Simulation summary

Crystal; Space group; Case; Theory; Remark; Magnetic moment per atom [μ_B/atom]; experimental value
MnFe2Al3; P4/mmm; (101) surface, 10.8 Å film; r²SCAN; -; 0.92; -
Tl2ReCl6; Fm-3m; (111) surface, 16.9 Å film; r²SCAN; not the ground state; 0.33; -
K2AuCoO4; Amm2; (010) surface, 11.1 Å film; HISS; -; 0.25; -
CoCaF₄(1 0 1) slab; I4₁/a, tetragonal; 9.4 Å slab; r²SCAN; -; 0.50; -
NiAsO₄; I4₁md, tetragonal; -; TM; -; 0.17; -
Ni₅Pd₂Co₂(1 0 0) slab; C2/m, monoclinic; 5.1 Å slab; PBEsol+SOC; -; 0.92; -
Au₂Ni₄Mn₂N; I4/mmm, tetragonal; -; OFR2; not the ground state; 0.95; -
yttrium chromate(V) (YCrO₄); I4₁/amd, tetragonal; -; r²SCAN; -; 0.17; -
AgAu₄Mn; P4/mmm, tetragonal; -; WC; not the ground state; 0.71; -
FeAu4; -; (101) film, about 8 Å thick ({551} on the underlying cubic axes), with Ag for the outermost Au; r²SCAN; -; 0.64; -
Ni₂Ir₅Fe₂; -; slab cut parallel to the (001) plane, around 11 Å in thickness, indices relative to the ordered structure's axes, outermost Fe exchanged for Cu; HSE; -; 0.73; -
B2 AlDy(1 1 0) slab; -; 5.0 Å slab; PBEsol+SOC; -; 2.41; -
VWO₄; Pmn2₁, orthorhombic; -; MVS; -; 0.36; -
PtPd₃CoFe₅; Pmm2, orthorhombic; -; r²SCAN; -; 1.89; -
rubidium nickel tribromide (RbNiBr₃); P6₃/mmc, hexagonal; (101̄0) surface, 6.3 Å slab; HISS; not the ground state; 0.40; -
Ni₅Co₂Fe₅; C2/m, monoclinic; -; HSE; -; 1.86; -
iron monoboride (FeB); Cmcm, orthorhombic; (1 0 0) surface, 4.2 Å slab; r²SCAN; -; 1.04; -
Ni₂FeNb(1 0 0) slab; I4/mmm, tetragonal; 3.6 Å slab; r²SCAN; -; 0.46; -
Co₃Ru₂(1 1 0) slab; Immm, orthorhombic; 8.4 Å slab; HSE; doubtful: the cells may be in different spin or electronic states, so their differences needn't come from the stated change; 1.23; -
MnFe2Ni3; C2/m; (100) surface, 7.4 Å film; r2SCAN+rVV10; -; 2.06; -
VO2; Cmcm; (110) surface, 4.7 Å film; r²SCAN; -; 0.33; -
FeNiTi2O6; R3; -; BEEF-vdW; doubtful: the cell isn't fully relaxed; 0.60; -
VK₂Br₆(1 1 0) slab; C2/m, monoclinic; 11.7 Å slab; GGA-PBEsol; -; 0.11; -
NiBa₂N₂(0 0 1) slab; I4/mmm, tetragonal; 18.9 Å slab; PBEsol+SOC; -; 0.38; -
Co₂Mn(0 0 1) slab; Cmcm, orthorhombic; 9.7 Å slab; GGA-PBEsol; doubtful; 0.44; -
LaFeSi2; Cmcm; (001) surface, 8.0 Å film; HSE; -; 0.65; -
inverse Heusler GaNiFe₂; -; -; HSE; -; 1.44; saturation moment per atom = 1.222 μB (inverse Heusler, Hg2CuTi type, SQUID magnetometry)
Ni5Cu2Au2; Immm; -; r²SCAN; -; 0.31; -
NiPd₄; I4/m, tetragonal; -; optPBE-vdW; -; 0.44; -
FeLuO₃ orthoferrite(0 0 1) slab; -; 10.1 Å slab; HSE; -; 1.00; -
IrNiO4; P2/c; -; HISS; -; 0.17; -
Al₇Cu₂Ni₃PtCo; Amm2, orthorhombic; -; vdW-DF2; -; 0.02; -